ZnTe (F-43m), Sn substituting for Zn, 1 in 16 by GGA-PBEsol => calculated largest spacing between adjacent energy levels near the Fermi level 0.477 eV, calculated energy of the lowest unoccupied state relative to the highest occupied state 0.477 eV; vs measured: undoped ZnTe (F-43m): band gap 2.26 eV (bulk)
cubic CdS (F-43m, No. 216), substitutional platinum on the cadmium site, on 1 of 16 sublattice sites by HSE => calculated largest spacing between adjacent energy levels near the Fermi level 0.523 eV, calculated energy of the lowest unoccupied state relative to the highest occupied state 0.310 eV, net magnetic moment of the simulation cell (spin only) 2 Bohr magnetons, maximum spin magnetic moment on a single atom 1.040 Bohr magnetons; vs measured: undoped CdS (sphalerite, F-43m): band gap 2.42 eV (298 K)
hexagonal WO3 (P6/mmm, No. 191) by LDA => calculated largest spacing between adjacent energy levels near the Fermi level 0.464 eV, calculated energy of the lowest unoccupied state relative to the highest occupied state 0.464 eV; vs measured: WO3 (hexagonal, P6/mmm): optical gap 3.17 eV (nanostructure, hydrothermal nanosheet film grown with 20% ethanol, UV-Vis Tauc plot)
beta-Li3TaO4 (C2/c, No. 15), substitutional germanium on the tantalum site, on 1 of 4 sublattice sites by DD-r2SCANH (remark: doubtful) => calculated largest spacing between adjacent energy levels near the Fermi level 3.598 eV; vs measured: undoped Li3TaO4 (C2/c): smallest direct gap 4.85 eV (diffuse reflectance)
Ni2GeO4 (I41/amd, No. 141), substitutional silicon on the germanium site, on 1 of 4 sublattice sites by r2SCANh => calculated largest spacing between adjacent energy levels near the Fermi level 3.576 eV, calculated energy of the lowest unoccupied state relative to the highest occupied state 3.576 eV, net magnetic moment of the simulation cell (spin only) 16 Bohr magnetons, maximum spin magnetic moment on a single atom 1.704 Bohr magnetons
CoSb2-type IrN2, substitutional sulfur on the nitrogen site (site 1 of 2), on 1 of 32 sublattice sites by HSE => calculated largest spacing between adjacent energy levels near the Fermi level 0.632 eV, calculated energy of the lowest unoccupied state relative to the highest occupied state 0.000 eV
ordered AlP0.25As0.75 (I-42m, No. 121), neutral antisite aluminum on the arsenic sublattice (site 2 of 2), 64-atom supercell by DD-r2SCANH (remark: doubtful) => calculated largest spacing between adjacent energy levels near the Fermi level 0.623 eV, calculated energy of the lowest unoccupied state relative to the highest occupied state 0.623 eV
CdSb2O6 (P-31m, No. 162), substitutional arsenic on the antimony site, on 1 of 6 sublattice sites by HSE06@PBE => calculated largest spacing between adjacent energy levels near the Fermi level 3.425 eV, calculated energy of the lowest unoccupied state relative to the highest occupied state 3.425 eV; vs measured: undoped CdSb2O6 (P-31m): band gap 3.48 eV (powder, diffuse reflectance)
β-MgMoO4, substitutional zirconium on the molybdenum site (site 1 of 2), on 1 of 4 sublattice sites by r²SCAN => calculated largest spacing between adjacent energy levels near the Fermi level 2.432 eV, calculated energy of the lowest unoccupied state relative to the highest occupied state 0.694 eV; vs measured: undoped MgMoO4 (C2/m): band gap 4.97 eV (single crystal, optical absorption edge)
CaZn7O8 (P3m1, No. 156), substitutional sulfur on the oxygen site (site 1 of 4), with 12.5% sulfur by PBEsol+D3(BJ) => calculated largest spacing between adjacent energy levels near the Fermi level 0.955 eV, calculated energy of the lowest unoccupied state relative to the highest occupied state 0.955 eV
ordered ZnS0.125Te0.875 (R3m, No. 160) by HSE => calculated largest spacing between adjacent energy levels near the Fermi level 1.531 eV, calculated energy of the lowest unoccupied state relative to the highest occupied state 1.531 eV
GaAlBP3 (P3m1, No. 156), substitutional beryllium on the boron site (site 1 of 2), on 1 of 6 sublattice sites by HSE => calculated largest spacing between adjacent energy levels near the Fermi level 1.499 eV, calculated energy of the lowest unoccupied state relative to the highest occupied state 0.000 eV
PbGe2F6 (C2/m), neutral Pb interstitial, 36-atom cell by DSH (remark: doubtful) => calculated largest spacing between adjacent energy levels near the Fermi level 2.362 eV
Ga4SnSb2Te (I-42m, No. 121), substitutional phosphorus on the tellurium site, on 1 of 4 sublattice sites by HSE => calculated largest spacing between adjacent energy levels near the Fermi level 0.712 eV, calculated energy of the lowest unoccupied state relative to the highest occupied state 0.000 eV
KVCl6 (F-43m), Mo substituting for V, 1 in 4 by LDA => calculated largest spacing between adjacent energy levels near the Fermi level 0.309 eV, calculated energy of the lowest unoccupied state relative to the highest occupied state 0.000 eV
ordered Cs1.5Rb0.5HgSn (Pm, No. 6) by vdW-DF-C09 => calculated largest spacing between adjacent energy levels near the Fermi level 0.427 eV, calculated energy of the lowest unoccupied state relative to the highest occupied state 0.427 eV
H2VSeO5 (P-1, No. 2), substitutional nitrogen on the oxygen site (next to 1 Se and 2 V), on 1 of 20 sublattice sites by DSH (remark: doubtful) => calculated largest spacing between adjacent energy levels near the Fermi level 3.297 eV
SrBi2SnO6 (R3, No. 146) by rSCAN => calculated largest spacing between adjacent energy levels near the Fermi level 3.302 eV, calculated energy of the lowest unoccupied state relative to the highest occupied state 3.302 eV
perovskite KTaO3, neutral native oxygen interstitial, 40-atom supercell by LDA => calculated largest spacing between adjacent energy levels near the Fermi level 1.667 eV, calculated energy of the lowest unoccupied state relative to the highest occupied state 1.667 eV; vs measured: KTaO3 (Pm-3m): band gap 3.5 eV (n-type)
RaAg2SnS4 (I222) by r2SCANh => calculated largest spacing between adjacent energy levels near the Fermi level 1.525 eV, calculated energy of the lowest unoccupied state relative to the highest occupied state 1.525 eV
In4Al2P3As3 (R3) by r2SCAN50 => calculated largest spacing between adjacent energy levels near the Fermi level 3.654 eV, calculated energy of the lowest unoccupied state relative to the highest occupied state 3.654 eV
WMo3Se6Te2 (Imm2), neutral O interstitial, 24-atom cell by HSE => calculated largest spacing between adjacent energy levels near the Fermi level 1.085 eV, calculated energy of the lowest unoccupied state relative to the highest occupied state 1.085 eV
alpha-PbO2-type SnO2, substitutional molybdenum on the tin site, on 1 of 8 sublattice sites by r²SCAN => calculated largest spacing between adjacent energy levels near the Fermi level 1.998 eV, calculated energy of the lowest unoccupied state relative to the highest occupied state 0.148 eV; vs measured: SnO2 (Pbcn): band gap 3.74 eV (film, optical transmission)
ordered Rb0.8K0.2H (R-3m, No. 166) by r2SCAN50 => calculated largest spacing between adjacent energy levels near the Fermi level 6.477 eV, calculated energy of the lowest unoccupied state relative to the highest occupied state 6.477 eV
CaInVF6 (P312), neutral Ne interstitial, 27-atom cell by HSE (remark: doubtful) => calculated largest spacing between adjacent energy levels near the Fermi level 3.237 eV
Ba4Ti3O10 (Fmm2, No. 42), substitutional vanadium on the titanium site (site 1 of 2), on 1 of 6 sublattice sites by HSE => calculated largest spacing between adjacent energy levels near the Fermi level 2.429 eV, calculated energy of the lowest unoccupied state relative to the highest occupied state 2.429 eV, net magnetic moment of the simulation cell (spin only) 1 Bohr magnetons, maximum spin magnetic moment on a single atom 0.833 Bohr magnetons
ordered AlP0.25As0.25Sb0.5 (I-4, No. 82), substitutional beryllium on the aluminum site, on 1 of 16 sublattice sites by HSE => calculated largest spacing between adjacent energy levels near the Fermi level 1.620 eV, calculated energy of the lowest unoccupied state relative to the highest occupied state 0.000 eV
LiAlSi2O6 (C222, No. 21) by r2SCAN+D3(BJ)-ATM => calculated largest spacing between adjacent energy levels near the Fermi level 5.665 eV, calculated energy of the lowest unoccupied state relative to the highest occupied state 5.665 eV
Ac2SH4 (R-3m, No. 166) by DD-r2SCANH => calculated largest spacing between adjacent energy levels near the Fermi level 4.045 eV, calculated energy of the lowest unoccupied state relative to the highest occupied state 4.045 eV
cubic BaF2 (Fm-3m, No. 225) by r²SCAN => calculated largest spacing between adjacent energy levels near the Fermi level 7.414 eV, calculated energy of the lowest unoccupied state relative to the highest occupied state 7.414 eV; vs measured: band gap 11.0 eV (cubic fluorite)
NiC4N6 (P42/mnm), B substituting for C, 1 in 16 by RS-DDH (remark: doubtful) => calculated largest spacing between adjacent energy levels near the Fermi level 3.091 eV
BaMg2As2O8 (R-3, No. 148), neutral missing barium atom, 52-atom supercell by GGA-PBEsol => calculated largest spacing between adjacent energy levels near the Fermi level 3.670 eV, calculated energy of the lowest unoccupied state relative to the highest occupied state 0.000 eV